PET-OMAD-S+D3(BJ) (machine-learned potential) predicts that the indium telluride InTe [P6_3/mmc, hexagonal] has a cell volume per atom of 32.9 Å3/atom. In the lab, InTe (Fm-3m) shows a volume of 29.22 Å³/atom (diffraction).

PBE gives PbZnSeTe [R3m] a cell volume per atom of 30.4 Å3/atom.

PBE+D3(BJ) gives the copper tin zinc oxide CuSn2ZnO4 [P4mm, tetragonal] a cell volume per atom of 14.5 Å3/atom.

PBEsol gives the Fe-Pt compound FePt [Pm-3m, cubic] (remark: not the ground state) a cell volume per atom of 13.7 Å3/atom. Measurements on FePt (P4/mmm) find a volume of 13.70 Å³/atom (diffraction).

vdW-DF-cx gives BN [Fmm2, orthorhombic] a cell volume per atom of 8.7 Å3/atom. Experimentally, BN (F-43m) has a volume of 5.91 Å³/atom (diffraction).

PBE predicts that the Pt-Bi compound Pt2Bi [P4/nmm, tetragonal] (+0.5% biaxial strain in the (100) plane) has a cell volume per atom of 20.1 Å3/atom.

PW91 gives the Ba-Au compound BaAu2 [P6/mmm, hexagonal] a cell volume per atom of 29.0 Å3/atom. Measurements on BaAu2 (P6/mmm) find a volume of 27.44 Å³/atom (diffraction).

PET-OMAD-S (machine-learned potential) predicts that the strontium hafnium molybdenum phosphide SrHfMo2P6 [Pma2, orthorhombic] (+1% biaxial strain in the (001) plane) has a cell volume per atom of 17.4 Å3/atom.